DFT results

A (1 0 0) slab of stishovite (SiO2) in P4_2/mnm (thickness t = 12.7 Å) was studied in r2SCAN, where its computed band gap equals 5.62 eV. As measured, bulk SiO2 (P42/mnm) has an optical gap of 8.75 eV (single crystal, 290 K, optical absorption threshold).
Within WC, a (0 0 1) slab of Nb (thickness t = 19.6 Å) (remark: doubtful: it includes the strain energy of another functional's geometry) is found to have a surface energy of 2.58 J/m2. Experiment gives Nb (Im-3m) a mean surface energy of 2.1 J/m² (high temperature, printed temperature unit doubtful).
Sc2AlInO6 in Cm was studied in MACE-MPA-0 (machine-learned potential), where its shear modulus (Hill average) equals 54.70 GPa, its Young's modulus (Hill average) equals 133.2 GPa, its highest zone-centre vibration of the computed cell equals 745.7 cm⁻¹, its Poisson's ratio (Hill average) equals 0.218, its longitudinal speed of sound in a polycrystal equals 5.907 km/s and its transverse speed of sound in a polycrystal equals 3.549 km/s.
Al4PN3 in P-43m was studied in PBEsol, where its bulk modulus equals 156 GPa.